First-principles data

W2VMoSi8 (space group P-1); GGA-PBEsol; volume 13.2 Å³/atom
ordered MgS0.6Te0.4 (space group I-4m2, No. 119); GGA-PBEsol; volume 26.8 Å³/atom
SrGaAl2As (space group P3m1, No. 156); GGA-PBEsol; volume 23.2 Å³/atom
ordered Hf0.5Zr0.5S2 (space group C2/m, No. 12); PBE+D3(BJ); volume 21.7 Å³/atom
Zr3WO8 (space group P-4m2, No. 115); GGA-PBE; volume 11.1 Å³/atom
PbCdI4 (space group P2/m); PBE+D3(BJ); volume 38.6 Å³/atom
SrCuFeO3 (space group Amm2, No. 38); GGA-PBEsol; volume 13.0 Å³/atom
PbSnTe2 (space group R-3m, No. 166); LDA; volume 31.5 Å³/atom
MoTeSe (space group C2/m, No. 12); rev-vdW-DF2; volume 23.1 Å³/atom
Cs4BiNbBr3Cl9 (space group Cm); GGA-PBE; volume 38.7 Å³/atom
Bi3Sb3Se2STe6 (space group Cm, No. 8); LDA; volume 29.7 Å³/atom
Al6AsP2Sb3 (space group P31m, No. 157); GGA-PBEsol; volume 25.0 Å³/atom
HfO2 (space group P42/nmc); GGA-PBEsol; volume 10.9 Å³/atom; vs expt.: HfO2 (P21/c): volume = 11.53 Å³/atom (diffraction)
SnSi2C3 (space group Imm2); PET-MAD-S 1.6 (machine-learned potential); volume 12.1 Å³/atom
wurtzite HgS (space group P63mc, No. 186); WC; volume 25.8 Å³/atom; vs expt.: HgS (F-43m): volume = 25.05 Å³/atom (diffraction)
W2CrMoO12 (space group Pmm2); GGA-PBEsol; volume 13.6 Å³/atom